We ran HSE12 on NiCu6 in C2/m and found that its density of electronic states g(E) within roughly 0.2 eV on either side of the Fermi level is 0.248 states/eV per atom. When AlBSb2 in R3m is calculated with r²SCAN, the density of electronic states g(E) within roughly 0.2 eV on either side of the Fermi level is 0.025 states/eV per atom. When CuAl2-type iron digermanide is calculated with MS-PBEl, the density of electronic states g(E) within roughly 0.2 eV on either side of the Fermi level is 0.369 states/eV per atom, the spin polarization ratio near the Fermi energy is -2.68 % and the largest on-site spin moment is 1.421 μ_B. Experimentally, it has an ordered moment of 1.2 μB (for Fe). When ScZr4TiSn4 in P4/m is calculated with HISS+SOC, the density of electronic states g(E) within roughly 0.2 eV on either side of the Fermi level is 0.594 states/eV per atom. We ran vdW-DF-C09 on Mo3Pt2 in P6_3/mmc and found that its density of electronic states g(E) within roughly 0.2 eV on either side of the Fermi level is 1.283 states/eV per atom. When SnTaMoS6 in P3m1 (at p = 4.5 GPa) is calculated with r2SCAN+rVV10, the density of electronic states g(E) within roughly 0.2 eV on either side of the Fermi level is 0.310 states/eV per atom. We ran HSE on PdNi2AuIn2 in Cmmm and found that its density of electronic states g(E) within roughly 0.2 eV on either side of the Fermi level is 0.342 states/eV per atom. When TiNi4Al5 in P4/mmm is calculated with GGA-PBEsol, the density of electronic states g(E) within roughly 0.2 eV on either side of the Fermi level is 0.501 states/eV per atom, the shear modulus (VRH average) is 80.71 GPa, the Young's modulus (Voigt–Reuss–Hill average) is 206.7 GPa, the second-order elastic constant C11 is 216.7 GPa, the second-order elastic constant C12 is 127.5 GPa and the second-order elastic constant C13 is 127.8 GPa. When ordered SnAs0.75P0.25 in Pm-3m is calculated with r2SCAN+SOC (remark: doubtful), the density of electronic states g(E) within roughly 0.2 eV on either side of the Fermi level is 0.258 states/eV per atom. We ran HSE on scandium monoarsenide in P6_3/mmc (lattice fixed to that of ScSb) and found that its density of electronic states g(E) within roughly 0.2 eV on either side of the Fermi level is 0.060 states/eV per atom. When La2Pd4GaAl3 in P-4m2 is calculated with MS-PBEl, the density of electronic states g(E) within roughly 0.2 eV on either side of the Fermi level is 0.680 states/eV per atom. We ran HISS+SOC on La2Cu4P3 in I-4m2 (lattice fixed to that of La2Pd4P3) and found that its density of electronic states g(E) within roughly 0.2 eV on either side of the Fermi level is 0.310 states/eV per atom. We ran DFT-LDA on Ca2N2Br in C2/c (under biaxial strain of -0.5% in the (010) plane) (remark: doubtful: the average over energy may be far from the value at the Fermi level itself, and can even change the other way) and found that its density of electronic states g(E) within roughly 0.2 eV on either side of the Fermi level is 0.421 states/eV per atom. When VTi2Si2C5 in P3m1 is calculated with r²SCAN, the density of electronic states g(E) within roughly 0.2 eV on either side of the Fermi level is 0.366 states/eV per atom, the spin polarization ratio near the Fermi energy is 56.27 % and the largest on-site spin moment is 0.497 μ_B. We ran HSE on IrPt2Cu3 in Pmmm and found that its density of electronic states g(E) within roughly 0.2 eV on either side of the Fermi level is 0.436 states/eV per atom, its shear modulus (VRH average) is 74.39 GPa, its Young's modulus (Voigt–Reuss–Hill average) is 199.6 GPa, its polycrystalline Poisson's ratio ν (Hill average) is 0.341, its vL (polycrystal) is 4.413 km/s and its speed of sound (shear waves, polycrystal) is 2.167 km/s. When Cr7Ga in I4/mmm is calculated with GGA-PBEsol (remark: doubtful), the density of electronic states g(E) within roughly 0.2 eV on either side of the Fermi level is 0.586 states/eV per atom, the spin polarization ratio near the Fermi energy is 5.10 %, the shear modulus (VRH average) is 113.5 GPa, the Young's modulus (Voigt–Reuss–Hill average) is 266.2 GPa, the second-order elastic constant C11 is 253.7 GPa and the second-order elastic constant C12 is 18.28 GPa. We ran r²SCAN on HfZrMoN2 in Cm and found that its density of electronic states g(E) within roughly 0.2 eV on either side of the Fermi level is 0.249 states/eV per atom. We ran r²SCAN on Ni2SSe2 in R-3m and found that its density of electronic states g(E) within roughly 0.2 eV on either side of the Fermi level is 0.624 states/eV per atom. When SrPdPb3 in I4mm is calculated with HSE (remark: doubtful), the density of electronic states g(E) within roughly 0.2 eV on either side of the Fermi level is 0.300 states/eV per atom. We ran revTPSS on Rh in Fm-3m (+1.2% uniaxial strain along [111]) and found that its density of electronic states g(E) within roughly 0.2 eV on either side of the Fermi level is 1.293 states/eV per atom, its ⟨vF⟩ is 6.128 10⁵ m/s, its elastic strain energy is 3.212 meV/atom and its tension-positive uniaxial stress is 6.194 GPa. We ran r²SCAN on L10 CoPt in P4/mmm (+1.12% shear strain between [100] and [001]) and found that its density of electronic states g(E) within roughly 0.2 eV on either side of the Fermi level is 0.755 states/eV per atom, its ⟨vF⟩ is 4.514 10⁵ m/s, its spin polarization ratio near the Fermi energy is -60.67 %, its largest on-site spin moment is 2.166 μ_B, its elastic strain energy is 0.679 meV/atom and its tangential stress is 1.419 GPa. In experiments on CoPt (P4/mmm), the ordered moment is 1.7 μB (for Co, on a powder). When Nb3W2 in C2/m is calculated with HSE, the density of electronic states g(E) within roughly 0.2 eV on either side of the Fermi level is 0.618 states/eV per atom. We ran HSE on Co2Ni2Cu3 in Imm2 and found that its density of electronic states g(E) within roughly 0.2 eV on either side of the Fermi level is 0.329 states/eV per atom, its spin polarization ratio near the Fermi energy is -32.31 % and its largest on-site spin moment is 2.235 μ_B. When PtRhNiAl3 in P4mm (uniaxially strained by -2.4% along [110]) is calculated with HSE, the density of electronic states g(E) within roughly 0.2 eV on either side of the Fermi level is 0.235 states/eV per atom, the elastic strain energy is 4.332 meV/atom and the tension-positive uniaxial stress is -4.127 GPa.